MoSSe in P-6m2
functional: GFN1-xTB (tight binding)
remark: doubtful: it relaxed to a cell whose proportions differ from the given one's by over 8%
elastic stiffness constant C33: 79.48 GPa
elastic stiffness constant C44: 6.81 GPa
ν_VRH: 0.293

AlNbC2 in P6_3mc
functional: DFT-PBEsol
elastic stiffness constant C33: 151.9 GPa
elastic stiffness constant C44: 67.82 GPa

ordered In0.5Ga0.5S in P-6m2, constrained to the InGaSe2 lattice
functional: PBE+D3(BJ)
elastic stiffness constant C33: 7.18 GPa
elastic stiffness constant C44: 5.62 GPa
ν_VRH: 0.131

ordered GaSe0.5S0.5 in P-3m1
functional: PBE+D3(BJ)
elastic stiffness constant C33: 38.20 GPa
elastic stiffness constant C44: 9.52 GPa
ν_VRH: 0.244

Sn2PbSi in R3m
functional: RPBE
elastic stiffness constant C33: 68.25 GPa
elastic stiffness constant C44: 18.52 GPa
ν_VRH: 0.254
polycrystalline longitudinal sound velocity: 3.336 km s⁻¹
polycrystalline transverse sound velocity: 1.916 km s⁻¹
ΘD (elastic): 192.9 K

TiS2 in P6_3mc
functional: PBE+D3(BJ)
elastic stiffness constant C33: 49.26 GPa
elastic stiffness constant C44: 9.33 GPa

B2AsSb in P-4m2
functional: DFT-PBEsol
elastic stiffness constant C33: 230.3 GPa
elastic stiffness constant C44: 119.1 GPa
ν_VRH: 0.170
calculated Vickers hardness (empirical relation): 15.33 GPa
polycrystalline longitudinal sound velocity: 6.657 km s⁻¹
polycrystalline transverse sound velocity: 4.196 km s⁻¹

MgSnAs2 in I-42d, constrained to the MgGeAs2 lattice
functional: DFT-PBEsol
elastic stiffness constant C33: 79.73 GPa
elastic stiffness constant C44: 28.12 GPa
ν_VRH: 0.403
polycrystalline longitudinal sound velocity: 4.520 km s⁻¹
polycrystalline transverse sound velocity: 1.820 km s⁻¹
ΘD (elastic): 210.8 K

MgCdHgS3 in P3m1
functional: r2SCAN+rVV10
elastic stiffness constant C33: 95.64 GPa
elastic stiffness constant C44: 14.06 GPa
ν_VRH: 0.378
polycrystalline longitudinal sound velocity: 4.123 km s⁻¹
polycrystalline transverse sound velocity: 1.824 km s⁻¹
ΘD (elastic): 211.3 K

Se in P3_121
functional: DFT (LDA)
elastic stiffness constant C33: 119.3 GPa
elastic stiffness constant C44: 48.92 GPa
ν_VRH: 0.234
polycrystalline longitudinal sound velocity: 3.596 km s⁻¹
polycrystalline transverse sound velocity: 2.118 km s⁻¹
ΘD (elastic): 246.3 K
measured: Se (amorphous): Poisson's ratio 0.33, longitudinal speed of sound 1.84 km/s (ultrasonic), transverse speed of sound 0.96 km/s (290 K); Se (γ): Debye temperature 152 K (calorimetric)

YSc2AlN4 in P4/mmm
functional: DFT-PBE
elastic stiffness constant C33: 361.0 GPa
elastic stiffness constant C44: 145.0 GPa
ν_VRH: 0.199
polycrystalline longitudinal sound velocity: 8.823 km s⁻¹
polycrystalline transverse sound velocity: 5.407 km s⁻¹
ΘD (elastic): 779.8 K

α-GaN
functional: DFT-r2SCAN
elastic stiffness constant C33: 366.7 GPa
elastic stiffness constant C44: 101.4 GPa
ν_VRH: 0.256
calculated Vickers hardness (empirical relation): 17.34 GPa
polycrystalline longitudinal sound velocity: 7.589 km s⁻¹
polycrystalline transverse sound velocity: 4.347 km s⁻¹
measured: C33 379 GPa (wurtzite), C44 105 GPa (298 K), Poisson's ratio 0.255 (isotropic average of measured elastic constants), Vickers hardness 15.1 GPa, longitudinal speed of sound 8 km/s (wurtzite), transverse speed of sound 4.444 km/s (single crystal, average of measured single-crystal elastic constants)

ordered MgS0.5Te0.5 in P3m1
functional: DFT-PBEsol
elastic stiffness constant C33: 64.71 GPa
elastic stiffness constant C44: 12.00 GPa
ν_VRH: 0.358
polycrystalline longitudinal sound velocity: 4.444 km s⁻¹
polycrystalline transverse sound velocity: 2.092 km s⁻¹
ΘD (elastic): 232.2 K

beta-MgCl2
functional: PBE+D4
elastic stiffness constant C33: 19.60 GPa
elastic stiffness constant C44: 4.20 GPa
ν_VRH: 0.259

zincite (ZnO)
functional: revPBE+D3(BJ)
elastic stiffness constant C33: 200.7 GPa
elastic stiffness constant C44: 32.10 GPa
ν_VRH: 0.374
polycrystalline longitudinal sound velocity: 5.705 km s⁻¹
polycrystalline transverse sound velocity: 2.561 km s⁻¹
ΘD (elastic): 374.0 K
measured: C33 211 GPa, C44 42.5 GPa (at room temperature, on a single crystal), Poisson's ratio 0.35, longitudinal speed of sound 6.37 km/s (303 K), transverse speed of sound 2.857 km/s (wurtzite, single crystal, 298 K, Hill average from single-crystal constants, ultrasonic pulse), Debye temperature 419 K (298 K, from elastic constants, sound velocities)

ordered Sn0.5Ge1.5Pb in I-4m2
functional: DFT-PBE
elastic stiffness constant C33: 58.23 GPa
elastic stiffness constant C44: 27.33 GPa

MoSn2 in P6_222
functional: DFT-PBE
elastic stiffness constant C33: 238.8 GPa
elastic stiffness constant C44: 60.12 GPa
ν_VRH: 0.258
polycrystalline longitudinal sound velocity: 4.761 km s⁻¹
polycrystalline transverse sound velocity: 2.719 km s⁻¹
ΘD (elastic): 330.4 K

beta-InSe
functional: PBE+D3(BJ)
elastic stiffness constant C33: 39.48 GPa
elastic stiffness constant C44: 9.03 GPa
ν_VRH: 0.276

Na6SbBi in P-6m2, constrained to the Na6AsBi lattice
functional: DFT-PBEsol
elastic stiffness constant C33: 58.31 GPa
elastic stiffness constant C44: 9.16 GPa
ν_VRH: 0.266
polycrystalline longitudinal sound velocity: 3.589 km s⁻¹
polycrystalline transverse sound velocity: 2.026 km s⁻¹
ΘD (elastic): 222.1 K

alpha-ThSi2
functional: DFT-PBEsol
elastic stiffness constant C33: 170.5 GPa
elastic stiffness constant C44: 51.56 GPa
ν_VRH: 0.301
polycrystalline longitudinal sound velocity: 4.845 km s⁻¹
polycrystalline transverse sound velocity: 2.587 km s⁻¹
ΘD (elastic): 317.1 K

MgGa2P2 in R-3m
functional: DFT-PBE
elastic stiffness constant C33: 131.8 GPa
elastic stiffness constant C44: 32.91 GPa

ordered InSe0.75S0.25 in P3m1
functional: DFT (LDA)
elastic stiffness constant C33: 35.20 GPa
elastic stiffness constant C44: 10.64 GPa

Rb2Sn2O5 in P4/mmm
functional: optB88-vdW
elastic stiffness constant C33: 88.89 GPa
elastic stiffness constant C44: 31.06 GPa
ν_VRH: 0.314
polycrystalline longitudinal sound velocity: 4.662 km s⁻¹
polycrystalline transverse sound velocity: 2.430 km s⁻¹
ΘD (elastic): 314.1 K

Zn4InAlO7 in P6_3/mmc
functional: DFT-PBE
elastic stiffness constant C33: 247.8 GPa
elastic stiffness constant C44: 45.65 GPa

CuGeO2 in P4/nmm
functional: rVV10
elastic stiffness constant C33: 28.22 GPa
elastic stiffness constant C44: 3.12 GPa
ν_VRH: 0.329

ordered AgIn0.5Ga0.5Se2 in I-4
functional: DFT-r2SCAN
elastic stiffness constant C33: 63.57 GPa
elastic stiffness constant C44: 19.89 GPa
ν_VRH: 0.371
polycrystalline longitudinal sound velocity: 3.641 km s⁻¹
polycrystalline transverse sound velocity: 1.651 km s⁻¹
ΘD (elastic): 186.0 K

wurtzite MgTe
functional: PBEsol+D3
elastic stiffness constant C33: 53.66 GPa
elastic stiffness constant C44: 9.13 GPa

hexagonal WC, constrained to the WN lattice
functional: DFT-PBEsol
elastic stiffness constant C33: 974.5 GPa
elastic stiffness constant C44: 338.1 GPa
ν_VRH: 0.214
polycrystalline longitudinal sound velocity: 7.358 km s⁻¹
polycrystalline transverse sound velocity: 4.436 km s⁻¹
ΘD (elastic): 675.6 K
measured: unstrained WC (P-6m2): C33 972 GPa (single crystal), C44 328 GPa (single crystal, ultrasonic pulse-echo), Poisson's ratio 0.22 (298 K), longitudinal speed of sound 7.18 km/s (ceramic, 98.5% dense, sound velocity measurement), transverse speed of sound 3980 m/s, or 3.98 km/s; unstrained WC (hexagonal, P-6m2): Debye temperature 493 K (calorimetric, computed per mole of metal atoms, not per mole of all atoms, low-temperature specific heat)

anti-K2NiF4-type Ba4Sb2O
functional: DFT (LDA)
elastic stiffness constant C33: 74.75 GPa
elastic stiffness constant C44: 17.09 GPa

CsNaAu2 in P4/mmm
functional: DFT-PBE
elastic stiffness constant C33: 46.11 GPa
elastic stiffness constant C44: 7.77 GPa

ScIn3O6 in P-3m1
functional: DFT-PBE
elastic stiffness constant C33: 198.9 GPa
elastic stiffness constant C44: 57.80 GPa
ν_VRH: 0.347
polycrystalline longitudinal sound velocity: 6.002 km s⁻¹
polycrystalline transverse sound velocity: 2.907 km s⁻¹
ΘD (elastic): 407.0 K

InSbCl3I3 in P3
functional: PBE+D3(BJ)
elastic stiffness constant C33: 15.30 GPa
elastic stiffness constant C44: 2.91 GPa
ν_VRH: 0.277